Calculated properties

crystal  space group  system  observed  theory  calculated smallest direct gap [eV]
YScSi2O7  C2  +2% biaxial strain in the (010) plane  -  PBE0  7.526
SnSSe  -  sheet  -  r²SCAN  1.753
rhombohedral YAl4N5  R-3m  -  -  WC  1.235
trigonal Ga3AlN4  P3m1  +2.4% biaxial strain in (10-10), no Poisson relaxation  Ga3AlN4 (alloy, P63mc): band gap = 3.95 eV (film, 106 nm, 300 K, spectroscopic ellipsometry)  HSE06@PBE  3.157
HfSSe  -  freestanding sheet  -  r²SCAN  1.211
GeSi5N8  R-3m  -  -  PBE0@PBE  4.479
LuAlO3  R3m  -  -  PBEsol  3.527
WMoS4  -  freestanding sheet, biaxially strained in plane by -1%  -  HSE06  2.357